First-principles data

GeSc2Se2Te2 (Imm2) by PBEsol (remark: doubtful: the gap is so narrow that the bands may be inverted) → hole eff. mass (directional harmonic avg.) 0.245 m_0
ordered GaP0.5Sb0.5 (No. 160) by PET-MAD-S 1.6 (machine-learned potential) → ΔH_f -0.29 eV per atom
FeKSe2 (No. 15) by PBEsol → volume 25.6 Å³ per atom
anatase TiO2 (I41/amd), +2.4% biaxial strain in the (001) plane by PBE0 → calculated minimum direct band gap 4.517 eV [experiment: unstrained TiO2 (anatase, I41/amd): smallest direct gap 3.5 eV]
HfN6TaV4 (No. 156), -2.4% biaxial strain in the (10-10) plane by revPBE → average DOS within approximately ±0.4 eV of the Fermi level 0.631 states/eV per atom
Bi2SeTe2 (No. 166), -4.5% biaxial strain in the (0001) plane by GW (G₀W₀@PBEsol) → calculated minimum direct band gap 0.671 eV [experiment: unstrained Bi2SeTe2 (R-3m): band gap 0.29 eV (maximum of Bi2Te3-Bi2Se3 alloy series, near this composition)]
KNbO3 (Pm-3m), +1% biaxial strain in the (001) plane by PET-MAD-S 1.6+D3(BJ) (machine-learned potential) → E_strain 2.985 meV atom⁻¹, ⟨σ_∥⟩ (tension positive) 3.720 GPa
Ge2Ni3PtSi2 (No. 6), +3.6% biaxial strain in the (100) plane, other dimensions held by PBEsol → mean nearest-neighbour distance 2.357 Å, minimum first-shell distance around Ge 2.426 Å, longest Ge bond length in the first coordination shell 2.888 Å
NbO5Ta (No. 1), P1 order with 33% unlike pairs by r²SCAN (remark: doubtful: it includes the strain energy of another functional's geometry) → ΔH_f -2.92 eV per atom
YInTe2Cl2, sheet, +2.4% biaxial strain in its plane by GLLB-SC → effective mass of electrons 0.85 m_0
Fe2CoPt5 (P4/mmm) by PET-OMat-S (machine-learned potential) → softest optical mode frequency at q = 0 (negative if unstable) 69.53 cm⁻¹
O2PbSn (No. 8) by rev-vdW-DF2 → effective mass of electrons 0.32 m_0
ordered Cd0.5Hg0.5S0.5Te0.5 (No. 156), +1% uniaxial strain along [0001], other dimensions held by SevenNet-0+D3(BJ) (machine-learned potential) (remark: without LO-TO splitting) → highest Γ-point phonon frequency 243 cm⁻¹
LaRe3Si2 (No. 191) by RPBE (remark: doubtful) → average DOS within approximately ±0.2 eV of the Fermi level 0.752 states/eV per atom
Cd2SeS (P-4m2), +0.75% biaxial strain in the (001) plane by PBE → E_strain 0.357 meV atom⁻¹, ⟨σ_∥⟩ (tension positive) 0.329 GPa
ordered In0.5Ga0.5S (No. 160), +2% biaxial strain in the (0001) plane by MACE-MPA-0+D3(BJ) (machine-learned potential) → softest optical mode frequency at q = 0 (negative if unstable) 65.62 cm⁻¹
O6PbRu2Sr (No. 225), on the lattice of BaSrRu2O6 by PBEsol → mean nearest-neighbour distance 2.136 Å, average Pb-site bond length (12 nearest neighbors) 2.790 Å
PdNi3Si4 (Pm) by r²SCAN → ΔH_f -0.46 eV per atom
CdCl2 (No. 58) by PBEsol → softest optical mode frequency at q = 0 (negative if unstable) 52.35 cm⁻¹, relative permittivity ε_r (electronic contribution, averaged over directions) 3.918, static refractive index n(0) averaged over directions 1.980 [experiment: CdCl2 (R-3m): refractive index 1.714 (at 589 nm, least principal value)]
K3O4RbSe (No. 160) by vdW-DF-cx → calculated E_gap 1.54 eV
Ge2SnTiO6 (P4/mmm) by PBEsol → volume 12.1 Å³ per atom
Cd4Se3S (P-43m) by r2SCAN+D4 (remark: without LO-TO splitting) → highest Γ-point phonon frequency 259 cm⁻¹
AgAuCu2Sn2 (No. 107), at 1.5 GPa by PBEsol → lattice parameter a 4.087 Å, unit-cell edge length c 12.59 Å, calculated density 10.57 g/cm^3, mean nearest-neighbour distance 2.659 Å, minimum first-shell distance around Cu 2.617 Å, longest Cu bond length in the first coordination shell 2.890 Å
CeGa6Pd (No. 123), -1% biaxial strain in the (100) plane by SevenNet-0 (machine-learned potential) → E_strain 0.904 meV atom⁻¹, ⟨σ_∥⟩ (tension positive) -0.770 GPa
Hf2NiPtSn2 (No. 160) by GW (G₀W₀@PBEsol) → calculated minimum direct band gap 1.382 eV
ordered HfSn0.5Ge0.5O4 (No. 71) by PBE → lattice parameter a 6.313 Å, b-axis lattice constant 6.736 Å, unit-cell edge length c 6.789 Å, calculated density 7.780 g/cm^3, mean nearest-neighbour distance 1.997 Å, minimum first-shell distance around Sn 2.040 Å
PdSn4 (No. 68) by PBEsol → ΔH_f -0.30 eV per atom [experiment: formation enthalpy -135 kJ/mol]
ordered W0.5Mo0.5Te2 (No. 187) by rVV10 → arithmetic mean of the Voigt and Reuss shear moduli 27.75 GPa, modulus of elasticity (Hill average) 67.77 GPa, elastic stiffness constant C11 117.3 GPa, elastic stiffness constant C12 28.57 GPa, elastic stiffness constant C13 14.25 GPa
ordered Hf0.2Ti0.8Se2 (No. 164), at 1.5 GPa by r2SCAN+rVV10 → calculated E_gap 0.00 eV
ordered In0.75Ga0.25Te (No. 97), +0.75% biaxial strain in the (001) plane by LDA → lattice parameter a 8.148 Å, unit-cell edge length c 6.907 Å, calculated density 6.696 g/cm^3, mean nearest-neighbour distance 2.961 Å, minimum first-shell distance around Te 2.807 Å, longest Te bond length in the first coordination shell 2.807 Å
C2MnW (No. 38) by PBE → average DOS within approximately ±0.2 eV of the Fermi level 0.443 states/eV per atom, average band velocity magnitude at E_F 3.860 10⁵ m/s
N3NbTi2 (No. 164), +1.2% biaxial strain in the (0001) plane by PBE (remark: doubtful) → E_strain 3.402 meV atom⁻¹